At the PET-MAD-S 1.6 (machine-learned potential) level, BAl6PAs6 (Imm2) (remark: without LO-TO splitting) shows a highest phonon wavenumber at q = 0 (without LO–TO splitting) of 570 cm⁻¹.
According to DFT-r2SCAN, Mg2SnSe3 (magnesium tin selenide) (Immm) has a hole effective mass (harmonic mean over directions) of 0.219 m_0, an arithmetic mean of the Voigt and Reuss shear moduli of 34.17 GPa, a Hill-averaged Young's modulus of 86.15 GPa, a Poisson's ratio νH in the Hill approximation of 0.260 and an isotropic aggregate VP of 4.667 km s⁻¹.
Measurements on PdSn4 (Ccce) find a volume of 23.55 Å³/atom (diffraction). According to DFT-r2SCAN, PdSn4 (Ccce) has a volume per atom of 24.1 Å^3/atom.
At the DFT-PBEsol level, marcasite-type RuAs2 (Pnnm) (under uniaxial strain of +1.5% in the [010] direction, other dimensions fixed) shows a frequency of the lowest Γ-point optical mode (negative values denote imaginary frequencies) of 128.0 cm⁻¹.
At the PBE+D3(BJ) level, SbB7N8 (Cm) (-1.5% uniaxial strain along [010]) shows a lattice parameter along the a axis of 16.62 Å, a cell parameter along the b axis of 2.520 Å, a unit-cell parameter c of 8.768 Å, a density of 2.865 g/cc, a mean nearest-neighbour distance of 1.484 Å and a minimum distance from B to its nearest neighbors of 1.427 Å.
According to DFT (LDA), GaAl4P5 (gallium aluminum phosphide) (Imm2) has a hole effective mass (harmonic mean over directions) of 0.317 m_0, an arithmetic mean of the Voigt and Reuss shear moduli of 48.45 GPa, a Hill-averaged Young's modulus of 123.2 GPa, a Poisson's ratio νH in the Hill approximation of 0.271 and a theoretical Vickers hardness (Hv, empirical model) of 7.316 GPa.
At the PBE+D3(BJ) level, In2GaPAs2 (P3m1) shows a volume per atom of 25.7 Å^3/atom.
According to r2SCAN+D3(BJ), HfSnSSe3 (P3m1) (+2% biaxial strain parallel to (0001)) has a volume per atom of 25.5 Å^3/atom.
According to DFT (LDA), PbSi7C8 (P3m1) (at 4 GPa) has a calculated energy band gap of 0.00 eV.
At the GFN1-xTB (tight binding) level, rutile TiO2 (P42/mnm) (+2.4% biaxial strain in the (001) plane) shows a strain energy of 7.207 meV atom⁻¹ and an average of the two in-plane principal stresses (tension taken as positive) of 4.909 GPa.
Experimentally, unstrained BN (graphite-like, P63/mmc) has a density of 2.25 g/cm³ (crystal specific gravity). Experimentally, unstrained BN (hexagonal, P63/mmc) has a = 2.5, c = 6.66 Å (298 K). According to rev-vdW-DF2, h-BN (P63/mmc) (+2% biaxial strain parallel to (0001)) has a lattice parameter along the a axis of 2.560 Å, a unit-cell parameter c of 6.569 Å, a density of 2.210 g/cc, a mean nearest-neighbour distance of 1.478 Å, a minimum distance from N to its nearest neighbors of 1.478 Å and a longest N–neighbour distance in the first coordination sphere of 1.478 Å.
At the DFT-PBEsol level, Ba2ZnTeO6 (Fm-3m) (-1% biaxial strain in the (001) plane) shows an average electron effective mass of 0.19 m_0.
At the DFT-PBE level, the Li-Au-Ag-Cd compound Li2AuAgCd4 (R3m) shows a volume per atom of 18.8 Å^3/atom.
Measurements on HgO (Pnma) find a density of 11.03 g/cm³ (powder, 300.5 K, yellow form). At the DFT-PBE level, zinc-blende HgO shows a density of 9.645 g/cc, a mean nearest-neighbour distance of 2.296 Å, a lattice parameter along the a axis of 5.303 Å and an average distance from the Hg site to its 4 nearest neighbors of 2.296 Å.
According to SevenNet-l3i5 (machine-learned potential), HfZrTi2O8 (C222) has a formation energy from the elements of -3.22 eV atom⁻¹.
As measured, unstrained Cu2HgSnSe4 (stannite, I-42m) has a band gap of 0.17 eV (300 K, direct). At the DFT-r2SCAN level, stannite Cu2HgSnSe4 (I-42m) (+4.5% shear strain between [100] and [001]) shows a calculated energy band gap of 0.00 eV.
According to DFT-PBE, TaMnMoP3 (tantalum manganese molybdenum phosphide) (R3) (at the lattice parameters of TaWMoP3) has a DOS within ~0.2 eV of EF of 0.692 states/eV per atom, an electron spin polarization in an energy window around EF of 26.29 %, a largest local spin magnetic moment μ_spin of 2.313 Bohr magnetons, a direction-averaged Drude plasma frequency of 2.682 eV, a free-carrier plasma energy in the ab plane of 2.501 eV and an intraband plasma frequency ωp (E ∥ c) of 3.011 eV.
At the DFT-PBEsol level, BiAlO3 (bismuth aluminum oxide) (R3m) shows a volume per atom of 12.8 Å^3/atom.
According to DFT-PBEsol, Fe4Ni (Fmmm) has a volume per atom of 10.8 Å^3/atom.
At the rVV10 level, TiZnTe4 (titanium zinc telluride) (P2/m) shows a DOS within ~0.4 eV of EF of 0.519 states/eV per atom.
According to DFT-PBE, the Pt-Pd-Cu-Al compound PtPd3CuAl3 (P4mm) has a volume per atom of 14.3 Å^3/atom.
At the PBE+U level, Ba2CrSbO6 (Fm-3m) shows a formation energy from the elements of -2.63 eV atom⁻¹.
When LaPt2Si2 (P4/nmm) is measured, a = 4.282, c = 9.827 Å (CaBe2Ge2-type tetragonal, powder X-ray diffraction). According to DFT-PBE, LaPt2Si2 (lanthanum platinum silicide) (P4/nmm) has a lattice parameter along the a axis of 4.330 Å, a unit-cell parameter c of 9.906 Å, a density of 10.46 g/cc, a mean nearest-neighbour distance of 2.635 Å, a minimum distance from Pt to its nearest neighbors of 2.470 Å and a longest Pt–neighbour distance in the first coordination sphere of 2.516 Å.
According to MACE-MPA-0 (machine-learned potential), MgCd4O5 (R3m) (remark: without LO-TO splitting) has a highest phonon wavenumber at q = 0 (without LO–TO splitting) of 535 cm⁻¹.